DFT results

Q: What does r²SCAN+rVV10 give for Cs$_{4}$YI$_{7}$ in C2/m, No. 12?
A: The yttrium electric field gradient (V$_{zz}$) is 7.91 ×10²¹ V/m² and the yttrium electric field gradient (EFG) asymmetry parameter is 0.47.

Q: What does r2SCAN meta-GGA give for Na$_{3}$SnSi$_{3}$O$_{9}$F in C2/m, No. 12?
A: The tin electric field gradient (V$_{zz}$) is 3.80 ×10²¹ V/m², the tin electric field gradient (EFG) asymmetry parameter is 0.15, the fluorine electric field gradient (V$_{zz}$) is -0.86 ×10²¹ V/m² and the fluorine electric field gradient (EFG) asymmetry parameter is 0.66.

Q: What does r2SCAN meta-GGA give for ZrVMo$_{14}$ in Cmmm, No. 65?
A: The zirconium electric field gradient (V$_{zz}$) is -0.66 ×10²¹ V/m², the zirconium electric field gradient (EFG) asymmetry parameter is 0.25, the Zr NQCC (absolute value) is 2.82 MHz, the highest Zr NQR frequency is 0.837 MHz, the vanadium electric field gradient (V$_{zz}$) is -0.71 ×10²¹ V/m² and the vanadium electric field gradient (EFG) asymmetry parameter is 0.97.

Q: What does r2SCAN meta-GGA give for VRh$_{2}$Pd in P4/mmm, No. 123?
A: The palladium electric field gradient (V$_{zz}$) is -2.61 ×10²¹ V/m², the palladium electric field gradient (EFG) asymmetry parameter is 0.00, the Pd NQCC (absolute value) is 41.7 MHz and the highest Pd NQR frequency is 12.5 MHz.

Task: estimate the r2SCAN meta-GGA result for AcBrF$_{2}$ in Cmcm, No. 63.
Answer: actinium electric field gradient (V$_{zz}$) 36.9 ×10²¹ V/m², actinium electric field gradient (EFG) asymmetry parameter 0.19, bromine electric field gradient (V$_{zz}$) 10.1 ×10²¹ V/m², bromine electric field gradient (EFG) asymmetry parameter 0.95, Br NQCC (absolute value) 75.3 MHz and highest Br NQR frequency 42.9 MHz

Task: estimate the r2SCAN meta-GGA result for AlB2-type zirconium diboride.
Answer: zirconium electric field gradient (V$_{zz}$) 4.17 ×10²¹ V/m², zirconium electric field gradient (EFG) asymmetry parameter 0.00, Zr NQCC (absolute value) 17.7 MHz, highest Zr NQR frequency 5.32 MHz, boron electric field gradient (V$_{zz}$) 0.09 ×10²¹ V/m² and boron electric field gradient (EFG) asymmetry parameter 0.00
Measurements on it find a quadrupole coupling of 18.47 MHz (for Zr, for ⁹¹Zr, at room temperature, by nuclear magnetic resonance, on a powder).

Task: estimate the r2SCAN meta-GGA result for SrMg$_{2}$PtZn in I4mm, No. 107.
Answer: strontium electric field gradient (V$_{zz}$) 4.85 ×10²¹ V/m², strontium electric field gradient (EFG) asymmetry parameter 0.00, Sr NQCC (absolute value) 35.8 MHz, highest Sr NQR frequency 5.96 MHz, magnesium electric field gradient (V$_{zz}$) -1.08 ×10²¹ V/m² and magnesium electric field gradient (EFG) asymmetry parameter 0.67

Task: estimate the r2SCAN meta-GGA result for Ta$_{3}$Ru$_{4}$Ge in Pmmm, No. 47.
Answer: germanium electric field gradient (V$_{zz}$) 2.42 ×10²¹ V/m², germanium electric field gradient (EFG) asymmetry parameter 0.56, Ge NQCC (absolute value) 11.5 MHz and highest Ge NQR frequency 1.87 MHz

Task: estimate the r²SCAN+rVV10 result for chalcopyrite cadmium germanium arsenide in I$\bar{4}$2d, No. 122.
Answer: arsenic electric field gradient (V$_{zz}$) -17.0 ×10²¹ V/m², arsenic electric field gradient (EFG) asymmetry parameter 0.75, As NQCC (absolute value) 128 MHz and highest As NQR frequency 69.5 MHz

Task: estimate the r2SCAN meta-GGA result for Ca$_{6}$PdO$_{8}$ in Fm$\bar{3}$m, No. 225.
Answer: calcium electric field gradient (V$_{zz}$) 3.20 ×10²¹ V/m², calcium electric field gradient (EFG) asymmetry parameter 0.55, Ca NQCC (absolute value) 3.16 MHz, highest Ca NQR frequency 0.656 MHz and palladium electric field gradient (V$_{zz}$) 0.00 ×10²¹ V/m²

Task: estimate the r²SCAN+U+rVV10 result for MnGa$_{2}$Br$_{8}$ in C2/m, No. 12.
Answer: manganese electric field gradient (V$_{zz}$) 1.63 ×10²¹ V/m², manganese electric field gradient (EFG) asymmetry parameter 0.41, Mn NQCC (absolute value) 13.0 MHz, highest Mn NQR frequency 3.79 MHz, gallium electric field gradient (V$_{zz}$) -3.94 ×10²¹ V/m² and gallium electric field gradient (EFG) asymmetry parameter 0.62

Q: What does r²SCAN+rVV10 give for RbAcSn$_{2}$Cl$_{8}$ in P$\bar{1}$, No. 2?
A: The rubidium electric field gradient (V$_{zz}$) is 4.05 ×10²¹ V/m², the rubidium electric field gradient (EFG) asymmetry parameter is 0.90, the Rb NQCC (absolute value) is 13.1 MHz, the highest Rb NQR frequency is 7.37 MHz, the actinium electric field gradient (V$_{zz}$) is 28.1 ×10²¹ V/m² and the actinium electric field gradient (EFG) asymmetry parameter is 0.92.